DFT results

1. Si4C3Ge (space group P-43m): DFT (r2SCAN) density of states within about 0.2 eV of the Fermi energy 0.111 states/eV per atom
2. cubic Sm₃CoSn (space group Pm3̄m, no. 221), in the unit cell of La₃CoSn: DFT (r2SCAN) (remark: doubtful) computed Eg 0.00 eV
3. tetragonal RbNaH₂Cl₄ (space group I422, no. 97): PBEsol+D3(BJ) (remark: without LO-TO splitting) maximum zone-center phonon frequency (no LO-TO splitting) 1251 1/cm
4. cubic ScSe (space group F4̄3m, no. 216): DFT (r2SCAN) V/N 27.3 Å^3/atom; vs expt.: ScSe (Fm-3m): volume = 20.09 Å³/atom (diffraction)
5. orthorhombic ordered MoSn₁.₅Si₀.₅ (space group Fmm2, no. 42): BEEF-vdW ΔEf 0.12 eV atom⁻¹
6. BaSr2Hf3O9 (space group P4/mmm): hybrid DFT (HSE06) computed minimum direct energy gap 5.545 eV
7. monoclinic Ag₂CaCl₄ (space group C2/m, no. 12): DFT (r2SCAN) lowest optical-branch frequency at the BZ center (negative for an imaginary mode) 32.68 1/cm, ⟨ε∞⟩ 3.247, polarization-averaged long-wavelength refractive index 1.802
8. trigonal K₃Ta₂BiO₉ (space group P3̄m1, no. 164), +2.25% (0001) biaxial strain: HISS lowest optical-branch frequency at the BZ center (negative for an imaginary mode) 125.1 1/cm
9. tetragonal SrC2 (space group I4/mmm), +1% biaxial strain in the (100) plane, other dimensions held: DFT (r2SCAN) computed Eg 2.06 eV
10. trigonal LuAlSi₂ (space group P3̄m1, no. 164): DFT (PBEsol) lowest optical-branch frequency at the BZ center (negative for an imaginary mode) 72.62 1/cm, 300 K lattice-scattering resistivity in the basal plane 17.21 micro-ohm cm, c-axis ρe-ph at 300 K 64.25 micro-ohm cm, total EPC strength λ 0.355, electronic mean free path at T = 300 K 9.704 nm
11. tetragonal ZrGeO₄ (space group I4₁/a, no. 88), +1.6% (100) biaxial strain: DD-RSH-CAM computed Eg 7.06 eV
12. cubic ordered Cd₀.₇₅Zn₀.₂₅O (space group P4̄3m, no. 215): MS-B86bl computed Eg 0.00 eV; vs expt.: Cd0.75Zn0.25O (alloy, Fm-3m): optical gap = 2.8 eV
13. monoclinic CsRbLi₃I₅ (space group Cm, no. 8): DFT (r2SCAN) compression modulus 12 GPa
14. trigonal PtNiCuAl₃ (space group P3m1, no. 156), +2.4% axial strain along [11̄00] at fixed cross-section: hybrid DFT (HSE06) density of states within about 0.2 eV of the Fermi energy 0.191 states/eV per atom, tension-positive uniaxial stress 6.106 GPa
15. orthorhombic Sr₂PdPtPb₆ (space group Amm2, no. 38): r2SCAN+SOC (remark: doubtful: it includes the strain energy of another functional's geometry) ΔEf -0.46 eV atom⁻¹
16. Mn2FeSi (space group P4/mmm): DFT (PBEsol) compression modulus 257 GPa